First-principles data

When Li$_{60}$Ta$_{11}$VO$_{60}$ (space group #12) is calculated with r²SCAN, the atomic volume is 9.6 Å³/atom.
As measured, AgBiTe2 (P-3m1) has a volume of 29.89 Å³/atom (diffraction). We ran r2SCANh on AgBiTe2 (space group R-3m) and found that its atomic volume is 29.6 Å³/atom.
When BaY2O4 (space group Pnma) is calculated with r²SCAN, the atomic volume is 15.6 Å³/atom.
When Mg8Cd15BeSe16S8 (space group P1) is calculated with HSEsol, the atomic volume is 25.4 Å³/atom.
When AgCu$_2$AsTe$_4$ (space group #82) is calculated with r2SCAN+rVV10, the atomic volume is 27.6 Å³/atom.
We ran r²SCAN on SrAl2Sb2O7 (space group R32) and found that its atomic volume is 16.1 Å³/atom.
We ran r²SCAN on BaCu$_5$P$_3$ (space group #63) and found that its atomic volume is 15.6 Å³/atom.
We ran r²SCAN on CdMn2O4 (space group I41/amd) and found that its atomic volume is 11.9 Å³/atom.
When Fe$_2$Pd$_5$ (space group #139) is calculated with r²SCAN, the atomic volume is 14.3 Å³/atom.
We ran r2SCAN+rVV10 on ErZnAsO (space group P4/nmm) and found that its atomic volume is 16.5 Å³/atom.
We ran r2SCAN+rVV10 on NaPt$_2$Te$_3$ (space group #164) and found that its atomic volume is 26.3 Å³/atom.
We ran r2SCAN+rVV10 on Tl$_2$CdCl$_8$ (space group #12) and found that its atomic volume is 27.0 Å³/atom.
When UO3 (Pm-3m) is measured, the volume is 18.06 Å³/atom (diffraction). We ran r2SCAN+U on δ-uranium trioxide and found that its atomic volume is 17.8 Å³/atom.
We ran r²SCAN on ScPtP (space group #62) and found that its atomic volume is 15.8 Å³/atom.
When Sr2Ca(PO4)2 (space group R-3m) is calculated with r²SCAN, the atomic volume is 12.4 Å³/atom.
Measurements on YBi2O4Cl (P4/mmm) find a volume of 16.46 Å³/atom (diffraction). When YBi$_2$O$_4$Cl (space group #123) is calculated with r²SCAN, the atomic volume is 16.7 Å³/atom.
We ran r²SCAN on HfAl$_7$ (space group #225) and found that its atomic volume is 16.6 Å³/atom.
As measured, BaSb2S4 (P21/c) has a volume of 26.58 Å³/atom (diffraction). When BaSb2S4 (space group P21/c) is calculated with r2SCAN+rVV10, the atomic volume is 26.5 Å³/atom.
As measured, Lu2SiO5 (C2/c) has a volume of 12.84 Å³/atom (293 K, diffraction). We ran HSE06 on X2-LSO (space group #15) and found that its atomic volume is 13.0 Å³/atom.
We ran r²SCAN on NaInSb (space group #164) and found that its atomic volume is 31.6 Å³/atom.
We ran r²SCAN on Fe8Pt (space group I4/mmm) and found that its atomic volume is 12.2 Å³/atom.
We ran r2SCAN+rVV10 on SrBi$_2$O$_4$ (space group #12) and found that its atomic volume is 17.8 Å³/atom.
Experiment gives Li2TeO4 (P4122) a volume of 10.82 Å³/atom (diffraction). When lithium tellurate (Li$_2$TeO$_4$) (space group #91) is calculated with r2SCAN+D4, the atomic volume is 10.7 Å³/atom.
We ran r²SCAN on Ni$_{15}$ZnGe$_4$ (space group #123) and found that its atomic volume is 11.0 Å³/atom.